DFT results

| Compound | Space group | Case | Theory | Result | lab value |
|---|---|---|---|---|---|
| NiPt2Ru | No. 123 | ε_[110] = -1.2%, uniaxial | DFT-PBEsol | density of states within about 0.2 eV of the Fermi energy 1.508 states/eV per atom; total energy per atom referenced to zero strain 2.704 meV/atom; uniaxial stress σ (positive in tension) -5.331 GPa | - |
| ε-TaN | No. 189 | ε_biax = -3% in the (0001) plane | revTPSS | density of states within about 0.2 eV of the Fermi energy 0.092 states/eV per atom; total energy per atom referenced to zero strain 45.45 meV/atom; average in-plane stress (tensile positive) -21.78 GPa | - |
| Pt | - | - | WC | density of states within about 0.2 eV of the Fermi energy 1.818 states/eV per atom; mean Fermi speed 4.238 10⁵ m/s; Hill shear modulus 64.60 GPa; isotropic Young's modulus in the Voigt–Reuss–Hill (VRH) scheme 180.1 GPa; stiffness matrix element C11 348.9 GPa; stiffness matrix element C12 249.2 GPa | shear modulus 61 GPa (polycrystal, 291 K, pure, cast), Young's modulus 171 GPa (fcc, 293 K, static), C11 346.7 GPa (cubic, single crystal), C12 245.8 GPa (single crystal, 300 K, inelastic X-ray scattering) |
| InMg2PO2 | No. 139 | - | revTPSS | density of states within about 0.2 eV of the Fermi energy 0.112 states/eV per atom | - |
| ReW3 | No. 71 | ε_[010] = -0.8%, uniaxial | DFT-PBEsol | density of states within about 0.2 eV of the Fermi energy 0.635 states/eV per atom; mean Fermi speed 6.292 10⁵ m/s; total energy per atom referenced to zero strain 1.330 meV/atom; uniaxial stress σ (positive in tension) -3.157 GPa | - |
| PtCoGeSi | No. 4 | uniaxially strained by +2.4% along [100], zero transverse strain | DFT-PBE | density of states within about 0.2 eV of the Fermi energy 0.575 states/eV per atom; total energy per atom referenced to zero strain 5.282 meV/atom; uniaxial stress σ (positive in tension) 4.862 GPa | - |
| NiCoGe2 | No. 26 | - | DFT-PBEsol | density of states within about 0.2 eV of the Fermi energy 0.352 states/eV per atom | - |
| AgMo | No. 123 | +2.4% equibiaxial strain in (001), other strain components zero | DFT-PBEsol | density of states within about 0.2 eV of the Fermi energy 0.756 states/eV per atom; mean Fermi speed 5.583 10⁵ m/s; average in-plane stress (tensile positive) 10.61 GPa | - |
| CrCoS2I2 | - | two-dimensional (2D) nanosheet | PBEsol+U | density of states within about 0.2 eV of the Fermi energy 0.288 states/eV per atom; spin polarisation in the vicinity of the Fermi level 96.05 %; largest local magnetic moment (spin contribution) 3.136 μB | - |
| Ni3Co3Fe2 | No. 69 | uniaxially strained by -4.5% along [010], zero transverse strain | DFT-PBEsol | density of states within about 0.2 eV of the Fermi energy 0.875 states/eV per atom; spin polarisation in the vicinity of the Fermi level -47.52 %; largest local magnetic moment (spin contribution) 2.573 μB; total energy per atom referenced to zero strain 22.02 meV/atom; uniaxial stress σ (positive in tension) -15.06 GPa | - |
| AgOsS3 | No. 161 | ε_biax = +2% in the (0001) plane | DFT-PBE | density of states within about 0.2 eV of the Fermi energy 0.721 states/eV per atom; total energy per atom referenced to zero strain 4.671 meV/atom; average in-plane stress (tensile positive) 2.114 GPa | - |
| AuAgZn2 | Fm-3m | +0.8% biaxial strain in the (001) plane | DFT-PBEsol | density of states within about 0.2 eV of the Fermi energy 0.234 states/eV per atom; mean Fermi speed 14.31 10⁵ m/s; average in-plane stress (tensile positive) -0.620 GPa | - |